With DFT-r2SCAN, we obtain for MnNi$_{4}$Sc (No. 216) a volume per atom of 12.7 Å³ per atom.
With DFT-r2SCAN, we obtain for BaI$_{3}$Rb (No. 62) a volume per atom of 47.0 Å³ per atom.
With DFT-r2SCAN, we obtain for Cl$_{6}$Eu$_{2}$Sr (No. 147) a volume per atom of 25.8 Å³ per atom.
Calculations on BHoRh$_{3}$ (No. 221) with DFT-PBE yield a volume per atom of 14.7 Å³ per atom. When it is measured, the volume is 14.30 Å³/atom (diffraction).
With DFT-r2SCAN, we obtain for Fe$_{3}$Pt (No. 123) a volume per atom of 13.1 Å³ per atom. Measurements on Fe3Pt (Pm-3m) find a volume of 14.49 Å³/atom (diffraction).
With DFT-r2SCAN, we obtain for Mn2RhCu (I4/mmm) a volume per atom of 13.3 Å³ per atom.
Calculations on TbTaB4 (P6/mmm) with DFT-PBE yield a volume per atom of 10.4 Å³ per atom.
Calculations on Li2AuBi (P63/mmc) with DFT-r2SCAN yield a volume per atom of 21.7 Å³ per atom. In the lab, Li2AuBi (F-43m) shows a volume of 18.38 Å³/atom (diffraction).
With DFT-r2SCAN, we obtain for Pb2YSbO6 (Fm-3m) a volume per atom of 14.5 Å³ per atom. As measured, Pb2YSbO6 (C2/c) has a volume of 14.33 Å³/atom (300 K, diffraction).
Calculations on Pd4Au5Sn3 (P4/mmm) (no spin) with DFT-r2SCAN yield a volume per atom of 17.5 Å³ per atom.
Calculations on CaH$_{2}$Pd (No. 63) with DFT-r2SCAN yield a volume per atom of 13.1 Å³ per atom.
Calculations on Al$_{6}$Sc$_{3}$Si$_{2}$ (No. 12) with DFT-PBE yield a volume per atom of 17.4 Å³ per atom.
With DFT-r2SCAN, we obtain for CuLuSn (No. 186) a volume per atom of 20.4 Å³ per atom.
With r2SCAN+rVV10, we obtain for Cl$_{3}$ORe (No. 12) a volume per atom of 20.8 Å³ per atom.
With r2SCANh, we obtain for Li$_{2}$O$_{6}$TeTi (No. 146) a volume per atom of 9.7 Å³ per atom.
With DFT-PBE, we obtain for B$_{10}$In$_{2}$Nb$_{2}$Ti$_{5}$ (No. 156) a volume per atom of 11.1 Å³ per atom.